| Compound | Space group | System | Method | Remark | Result | experiment |
|---|---|---|---|---|---|---|
| rock salt ZrC | - | - | MACE-MPA-0 (machine-learned potential) | - | V/N 13 Å^3/atom | volume 12.98 Å³/atom (298 K, diffraction) |
| ZnCa3F8 | Cmmm | biaxially strained by -1.2% in the (100) plane | DFT (PBE) | doubtful | reciprocal of the direction-averaged inverse hole effective mass 3.857 m_0 | - |